Computed values

compound & symmetry & case & experiment & method & remark & result \\
\hline
Cr3Fe3Ge2 & Amm2, No. 38 & shear strain of +1.5% between the [100] and [010] directions & - & PET-OMat-S (machine-learned potential) & - & energy difference ΔE with respect to the unstrained lattice 0.198 meV/atom; shearing stress 0.360 GPa \\
Al3As2Sb & Imm2 & +2.4% uniaxial strain along [100], other dimensions held & - & DFT (PBEsol) & without LO-TO splitting & highest Γ-point phonon frequency 342 cm^-1 \\
Rb2LiVO4 & Cmc21, No. 36 & - & - & PBE+U & - & formation energy -2.38 eV atom⁻¹ \\
WMo2CrN4 & P3m1, No. 156 & - & - & PET-OMat-S (machine-learned potential) & - & lowest optical phonon frequency at Γ (imaginary shown as negative) 84.96 cm^-1 \\
Ti3V3GaGe & R3 & - & - & PET-OMAD-S (machine-learned potential) & - & lowest optical phonon frequency at Γ (imaginary shown as negative) 121.4 cm^-1 \\
RuNiCu & P3m1 & - & - & SevenNet-0 (machine-learned potential) & - & mean atomic volume 12.3 Å³/atom \\
AgInTe2 & P-4m2 & at 1 GPa & AgInTe2 (I-42d) at ambient pressure: highest zone-centre phonon = 168 cm⁻¹ (far-infrared reflectivity) & PET-MAD-S 1.6 (machine-learned potential) & without LO-TO splitting & highest Γ-point phonon frequency 177 cm^-1 \\
Lu2AsBi & R-3m, No. 166 & constrained to the Lu2PBi lattice & - & DFT (PBEsol) & - & mean nearest-neighbor separation 2.840 Å; average As-site bond length (6 nearest neighbors) 2.785 Å \\
Cr2WMoS8 & P3m1, No. 156 & - & - & r2SCAN+rVV10 & doubtful: it includes the strain energy of another functional's geometry & formation energy -0.85 eV atom⁻¹ \\
3R-MoSSe & R3m, No. 160 & (0001) biaxial strain, ε = -3% & - & PBE+D3(BJ) & - & length of lattice vector a 3.120 Å; lattice constant c 18.73 Å; calculated density 6.531 g/cm3; mean nearest-neighbor separation 2.425 Å; shortest Mo–neighbor distance in the first coordination shell 2.383 Å; longest Mo–neighbour distance in the first coordination sphere 2.509 Å \\
Sc2AlN3 & Immm, No. 71 & - & - & DFT (PBEsol) & without LO-TO splitting & highest Γ-point phonon frequency 625 cm^-1 \\
AuTe2I & Pmma, No. 51 & (010) plane strained biaxially by +3%, remaining dimensions unchanged & - & DFT (PBEsol) & - & energy difference ΔE with respect to the unstrained lattice 11.65 meV/atom; average of the two in-plane principal stresses (tension taken as positive) 1.955 GPa \\